Computed values

Formula & Space group & System & lab value & Functional & Remark & Result \\
\hline
trigonal W₂C & P3̄1m & -0.75% (0001) biaxial strain & - & r2SCAN & - & density of states within about 0.2 eV of the Fermi level 0.552 states/eV per atom; energy relative to the unstrained cell 2.313 meV/atom; mean in-plane stress, positive in tension -3.906 GPa \\
monoclinic In₃AlN₄ & Pm & +1.5% (001) biaxial strain & - & GFN1-xTB (tight binding) & - & volume 16.3 Å³/atom \\
zinc blende AlP & - & - & band gap = 2.4 eV (cubic, 298 K) & GLLB-SC & - & calculated band gap 2.71 eV \\
SnGeHf₂O₆ & - & atomically thin sheet, in-plane strain: +0.5%, biaxial & - & PBE0@PBE & doubtful & ionization potential 6.97 eV \\
monoclinic Ga₇AlP₃As₅ & Cm & (001) plane strained biaxially by +1.6%, remaining dimensions unchanged & - & GFN1-xTB (tight binding) & - & energy relative to the unstrained cell 5.097 meV/atom; mean in-plane stress, positive in tension 2.131 GPa \\
monoclinic ZrHfH₄ & C2/m & - & - & MACE-MPA-0 (machine-learned potential) & doubtful: it relaxed to a cell whose proportions differ from the given one's by over 8% & shear modulus (Hill average) 41.75 GPa; Young's modulus (Hill average) 115.6 GPa; elastic constant C11 232.8 GPa; elastic constant C12 137.0 GPa; elastic constant C13 125.6 GPa; elastic constant C33 259.2 GPa \\
monoclinic Be₂MgZn₂O₅ & Cm & - & - & PBE+D3(BJ) & - & calculated smallest direct gap 2.417 eV \\
BaAl2SnO6 & P4/mmm & at 4 GPa & - & PBEsol & doubtful & density of states within about 0.2 eV of the Fermi level 0.154 states/eV per atom \\
orthorhombic Ta₂O₅ & Cmmm & initial space group Cmmm & Ta2O5 (phase not stated): electronic permittivity = 4.84 (refractive index squared) & PBE & - & lowest optical phonon at the zone centre (negative if imaginary) -37.79 cm⁻¹; mean electronic relative permittivity 5.354 \\
tetragonal ZnGeO₂ & P4/nmm & - & - & rVV10 & - & electron effective mass 0.51 m_e \\
rhombohedral Ge₉C & R3m & - & - & LDA & - & density of states within about 0.2 eV of the Fermi level 0.077 states/eV per atom \\
rhombohedral Sr₂BN₂Br & R3̄m & - & - & GW (G0W0 from PBEsol) & - & calculated band gap 3.97 eV \\
monoclinic PtNiGeSi & P2₁/m & uniaxial strain ∥ [010]: +3%, transverse dimensions constant & - & PET-MAD-S 1.6 (machine-learned potential) & - & energy relative to the unstrained cell 7.412 meV/atom; uniaxial stress, positive in tension 5.368 GPa \\
α-MnS & Fm-3m & +1.2% biaxial strain in the (001) plane & unstrained MnS (Fm-3m): density = 4 g/cm³ (green form) & PBE & not the ground state & density 4.274 g/cm³; mean distance to the nearest neighbour 2.535 Å; shortest distance from Mn to its first shell of neighbours 2.535 Å; longest distance from Mn to its first shell of neighbours 2.582 Å; strain normal to the (001) plane -0.609 % \\
ZrNb5CN5 & P3m1 & +2% uniaxial strain along [11-20] & - & PET-OMat-S (machine-learned potential) & - & energy relative to the unstrained cell 5.374 meV/atom; uniaxial stress, positive in tension 7.800 GPa \\
cubic Cu & Fm3̄m & - & - & PBE & - & density of states within about 0.2 eV of the Fermi level 0.298 states/eV per atom; mean Fermi velocity 10.89 10⁵ m/s \\
WO3 & Im-3 & - & WO3 (P21/c): formation enthalpy = -841 kJ/mol (298 K) & WC & - & formation energy -2.19 eV/atom \\
monoclinic Ag₂PbO₂ & C2/c & -2% [100] uniaxial strain & - & PBE & - & electron effective mass 0.56 m_e \\
rhombohedral Zr₂Ta₃C₅ & R3̄m & - & - & PBEsol & - & density of states within about 0.2 eV of the Fermi level 0.275 states/eV per atom \\
trigonal PdNi₃Si₂ & P3̄m1 & - & - & PBE & doubtful: the average over energy may be far from the value at the Fermi level itself, and can even change the other way & density of states within about 0.2 eV of the Fermi level 0.556 states/eV per atom \\
β-Mn₂V₂O₇ & C2/m & - & volume = 12.85 Å³/atom (diffraction) & PBE & - & volume 12.7 Å³/atom \\
CdSnCl₄ & - & atomically thin sheet & - & HSE03 & - & electron affinity 3.58 eV \\
monoclinic W₂Mo₂S₇Se & Pm & -2.4% (001) biaxial strain & - & GFN1-xTB (tight binding) & doubtful: it relaxed to a cell whose proportions differ from the given one's by over 8% & hole mass (harmonic mean over directions) 0.963 m_e; energy relative to the unstrained cell 13.60 meV/atom; mean in-plane stress, positive in tension -5.402 GPa \\
O3-KCrS₂ & - & - & - & LDA (VWN) & - & calculated band gap 0.88 eV \\
orthorhombic InB₇N₈ & Cmm2 & - & - & GFN1-xTB (tight binding) & doubtful: it relaxed to a cell whose proportions differ from the given one's by over 8% & volume 11.3 Å³/atom \\
trigonal Hg₃Zn₃SeTe₅ & P3m1 & +1.5% (0001) biaxial strain & - & r2SCAN & - & lattice constant a 4.487 Å; lattice constant c 21.75 Å; density 6.634 g/cm³; mean distance to the nearest neighbour 2.690 Å; shortest distance from Hg to its first shell of neighbours 2.674 Å; longest distance from Hg to its first shell of neighbours 2.822 Å \\
rhombohedral Sc₄RuZnGa₂ & R3̄m & -0.75% [0001] uniaxial strain & - & PBE & - & calculated band gap 0.00 eV \\
β-Si3N4 & P63/m & +0.75% uniaxial strain along [0001] & unstrained Si3N4 (amorphous): band gap = 5.0 eV (298 K) & PBE & - & calculated band gap 4.08 eV \\
Ba2ZrPbO6 & P4/mmm & -1% uniaxial strain along [110] & - & PBEsol & - & lattice constant a 4.228 Å; lattice constant c 8.456 Å; density 7.351 g/cm³; mean distance to the nearest neighbour 2.270 Å; shortest distance from O to its first shell of neighbours 2.065 Å; longest distance from O to its first shell of neighbours 2.164 Å \\
orthorhombic La₂YAl₃O₉ & Cmmm & +1.6% (001) biaxial strain & - & SevenNet-0 (machine-learned potential) & - & energy relative to the unstrained cell 5.787 meV/atom; mean in-plane stress, positive in tension 5.236 GPa \\
orthorhombic Sc₃Zr₂N₃O₄ & Immm & - & - & PBEsol & - & volume 13.0 Å³/atom \\
trigonal WReS₄ & P3̄m1 & - & - & BLYP & doubtful & density of states within about 0.4 eV of the Fermi level 0.448 states/eV per atom \\